First-principles data

monoclinic CdZn3Se2Te2 (Pm, no. 6), (010) biaxial strain, ε = -2.4% by HSE06 -> lattice parameter a 7.207 Å, b-axis lattice constant 4.350 Å, c-axis length 7.233 Å, volumetric mass density 5.611 g/cc, average nearest-neighbour interatomic distance 2.509 Å, minimum distance from Se to its nearest neighbors 2.430 Å
orthorhombic Al3P2As (Imm2, no. 44), (001) biaxial strain, ε = -1.6% by r2SCAN -> lattice parameter a 3.856 Å, b-axis lattice constant 11.56 Å, c-axis length 5.621 Å, volumetric mass density 2.887 g/cc, average nearest-neighbour interatomic distance 2.370 Å, minimum distance from Al to its nearest neighbors 2.359 Å
trigonal Ga2AlPSb2 (P3m1, no. 156) by r2SCAN -> lattice parameter a 4.192 Å, c-axis length 10.30 Å, volumetric mass density 4.670 g/cc, average nearest-neighbour interatomic distance 2.510 Å, minimum distance from Ga to its nearest neighbors 2.359 Å, largest Ga–ligand distance in the first coordination shell 2.656 Å
tetragonal AlP (P42/mnm, no. 136), -3% uniaxial deformation along [001] by r2SCAN -> lattice parameter a 6.696 Å, c-axis length 3.776 Å, volumetric mass density 2.273 g/cc, average nearest-neighbour interatomic distance 2.331 Å, minimum distance from P to its nearest neighbors 2.331 Å, largest P–ligand distance in the first coordination shell 2.383 Å; vs measured: unstrained AlP (cubic, F-43m): density = 2.4 g/cm³ (300 K)
Ca2Zn3 (Immm) by r2SCAN -> lattice parameter a 4.438 Å, b-axis lattice constant 5.319 Å, c-axis length 9.490 Å, volumetric mass density 4.096 g/cc, average nearest-neighbour interatomic distance 2.820 Å
tetragonal ScZrRu2 (P4/mmm, no. 123) by r2SCAN -> lattice parameter a 3.231 Å, c-axis length 6.442 Å, volumetric mass density 8.354 g/cc, average nearest-neighbour interatomic distance 2.789 Å
wolframite-type GaTaO4, (001) biaxial strain, ε = -1.2% by HSE06 -> lattice parameter a 4.541 Å, b-axis lattice constant 5.505 Å, c-axis length 5.012 Å, volumetric mass density 8.341 g/cc, average nearest-neighbour interatomic distance 1.917 Å, minimum distance from Ta to its nearest neighbors 1.891 Å; vs measured: GaTaO4 (P2/c): a = 4.594, b = 5.572, c = 4.968 Å (powder XRD, on the paper's own axes)
monoclinic WPt2Ni2 (C2/m, no. 12) by r2SCAN -> lattice parameter a 8.320 Å, b-axis lattice constant 3.726 Å, c-axis length 5.990 Å, volumetric mass density 17.14 g/cc, average nearest-neighbour interatomic distance 2.591 Å, ∠(a, c) of the conventional cell 133.8 °
Ru3Zn2Ge (P2/m) by r2SCAN -> lattice parameter a 4.239 Å, b-axis lattice constant 2.982 Å, c-axis length 6.727 Å, volumetric mass density 10.43 g/cc, average nearest-neighbour interatomic distance 2.546 Å, avg. distance from Ge to its 8 NNs 2.544 Å
rhombohedral Al4P3Sb (R3m, no. 160), -1.2% uniaxial deformation along [0001] by r2SCAN -> lattice parameter a 3.997 Å, c-axis length 38.80 Å, volumetric mass density 2.994 g/cc, average nearest-neighbour interatomic distance 2.388 Å, minimum distance from Sb to its nearest neighbors 2.552 Å, largest Sb–ligand distance in the first coordination shell 2.633 Å
monoclinic Li2Ba2ZrS5 (C2/m, no. 12) by r2SCAN -> lattice parameter a 13.66 Å, b-axis lattice constant 4.028 Å, c-axis length 9.700 Å, volumetric mass density 3.819 g/cc, average nearest-neighbour interatomic distance 2.551 Å, ∠(a, c) of the conventional cell 118.3 °
CuAg3Si2Se6 (P1), at 0.5 GPa by HSE06 -> lattice parameter a 6.588 Å, b-axis lattice constant 7.019 Å, c-axis length 7.041 Å, volumetric mass density 5.343 g/cc, average nearest-neighbour interatomic distance 2.362 Å, minimum distance from Se to its nearest neighbors 2.219 Å
tetragonal K2Ba2BiSb (P-4m2, no. 115) by HSE06 -> lattice parameter a 5.873 Å, c-axis length 16.62 Å, volumetric mass density 3.961 g/cc, average nearest-neighbour interatomic distance 3.591 Å
orthorhombic PbSi7C2Ge6 (Imm2, no. 44), -0.8% uniaxial deformation along [001] by r2SCAN -> lattice parameter a 7.391 Å, b-axis lattice constant 7.604 Å, c-axis length 10.74 Å, volumetric mass density 4.749 g/cc, average nearest-neighbour interatomic distance 2.195 Å, minimum distance from Si to its nearest neighbors 1.975 Å
tetragonal BaCaAsF (P4/nmm, no. 129) by HSE06 -> lattice parameter a 4.747 Å, c-axis length 9.590 Å, volumetric mass density 4.169 g/cc, average nearest-neighbour interatomic distance 2.805 Å
trigonal V2SiMoC4 (P3m1, no. 156), (0001) biaxial strain, ε = -1% by r2SCAN -> lattice parameter a 3.114 Å, c-axis length 10.81 Å, volumetric mass density 5.013 g/cc, average nearest-neighbour interatomic distance 1.911 Å, minimum distance from V to its nearest neighbors 1.887 Å, largest V–ligand distance in the first coordination shell 2.030 Å
NaAgGa2Te4 (I-4), -0.75% biaxial strain in the (001) plane by HSE06 -> lattice parameter a 6.608 Å, c-axis length 11.91 Å, volumetric mass density 4.988 g/cc, average nearest-neighbour interatomic distance 2.702 Å, minimum distance from Te to its nearest neighbors 2.627 Å, largest Te–ligand distance in the first coordination shell 2.987 Å
orthorhombic HfCuGaAl (Pmmm, no. 47) by r2SCAN -> lattice parameter a 3.916 Å, b-axis lattice constant 3.948 Å, c-axis length 4.051 Å, volumetric mass density 8.981 g/cc, average nearest-neighbour interatomic distance 2.780 Å
tetragonal MgAlGaSnAs4 (I-4, no. 82), pressurized to 1 GPa by HSE06 -> lattice parameter a 5.825 Å, c-axis length 11.69 Å, volumetric mass density 4.517 g/cc, average nearest-neighbour interatomic distance 2.497 Å, minimum distance from Sn to its nearest neighbors 2.595 Å, largest Sn–ligand distance in the first coordination shell 2.595 Å
monoclinic YSc3Al4Ge4 (Cm, no. 8) by r2SCAN -> lattice parameter a 7.892 Å, b-axis lattice constant 11.16 Å, c-axis length 5.416 Å, volumetric mass density 4.650 g/cc, average nearest-neighbour interatomic distance 2.697 Å, ∠(a, c) of the conventional cell 111.4 °
MoAl2 (P4/mmm) by r2SCAN -> lattice parameter a 4.551 Å, c-axis length 2.746 Å, volumetric mass density 4.376 g/cc, average nearest-neighbour interatomic distance 2.658 Å
monoclinic TaSnSe4 (P2/m, no. 10) by r2SCAN+D3(BJ) -> lattice parameter a 6.087 Å, b-axis lattice constant 3.664 Å, c-axis length 6.745 Å, volumetric mass density 6.797 g/cc, average nearest-neighbour interatomic distance 2.613 Å, avg. distance from Sn to its 6 NNs 2.743 Å
InAl4PAs4 (R3m), +3% biaxial strain in the (0001) plane by r2SCAN -> lattice parameter a 4.163 Å, c-axis length 48.92 Å, volumetric mass density 3.755 g/cc, average nearest-neighbour interatomic distance 2.459 Å, minimum distance from Al to its nearest neighbors 2.374 Å, largest Al–ligand distance in the first coordination shell 2.521 Å
CsBrF (I4/mmm) by HSE06 -> lattice parameter a 4.350 Å, c-axis length 20.06 Å, volumetric mass density 4.056 g/cc, average nearest-neighbour interatomic distance 2.595 Å
trigonal CaSn2S3 (P-3m1, no. 164) by r2SCAN -> lattice parameter a 4.095 Å, c-axis length 10.11 Å, volumetric mass density 4.227 g/cc, average nearest-neighbour interatomic distance 2.886 Å
tetragonal GaAl2P2Sb (I-4m2, no. 119) by r2SCAN -> lattice parameter a 4.026 Å, c-axis length 17.14 Å, volumetric mass density 3.674 g/cc, average nearest-neighbour interatomic distance 2.436 Å, minimum distance from P to its nearest neighbors 2.401 Å, largest P–ligand distance in the first coordination shell 2.409 Å
stannite-type Cu2HgGeS4 by r2SCAN -> lattice parameter a 5.507 Å, c-axis length 10.49 Å, volumetric mass density 5.515 g/cc, average nearest-neighbour interatomic distance 2.305 Å; vs measured: a = 5.49, c = 10.55 Å (stannite, 300 K), density = 5.53 g/cm³ (stannite, 300 K, X-ray)
trigonal MgPb2Se3 (P-3m1, no. 164), (0001) biaxial strain, ε = +2.4% by PBEsol -> lattice parameter a 4.257 Å, c-axis length 10.06 Å, volumetric mass density 7.104 g/cc, average nearest-neighbour interatomic distance 2.933 Å, minimum distance from Mg to its nearest neighbors 2.829 Å, largest Mg–ligand distance in the first coordination shell 2.829 Å
B2 CsI, pressurized to 1 GPa by r2SCAN -> lattice parameter a 4.509 Å, volumetric mass density 4.705 g/cc, average nearest-neighbour interatomic distance 3.905 Å, minimum distance from Cs to its nearest neighbors 3.905 Å, largest Cs–ligand distance in the first coordination shell 3.905 Å, volumetric change -6.630 %; vs measured: CsI (CsCl type, Pm-3m) at ambient pressure: density = 4.51 g/cm³; CsI (Pm-3m) at ambient pressure: a = 4.567 Å (diffraction)
triclinic Ti2SSe3 (P-1, no. 2) by r2SCAN+rVV10 -> lattice parameter a 6.571 Å, b-axis lattice constant 7.005 Å, c-axis length 7.009 Å, volumetric mass density 4.569 g/cc, average nearest-neighbour interatomic distance 2.461 Å
trigonal HfZr4S3Se7 (P3m1, no. 156) by r2SCAN+D3(BJ) -> lattice parameter a 3.746 Å, c-axis length 30.40 Å, volumetric mass density 5.360 g/cc, average nearest-neighbour interatomic distance 2.634 Å, minimum distance from Hf to its nearest neighbors 2.666 Å, largest Hf–ligand distance in the first coordination shell 2.666 Å
trigonal SrCaNI (P-3m1, no. 164), (0001) biaxial strain, ε = -0.5% by r2SCAN -> lattice parameter a 3.886 Å, c-axis length 15.07 Å, volumetric mass density 4.526 g/cc, average nearest-neighbour interatomic distance 2.754 Å, minimum distance from Sr to its nearest neighbors 2.614 Å, largest Sr–ligand distance in the first coordination shell 2.614 Å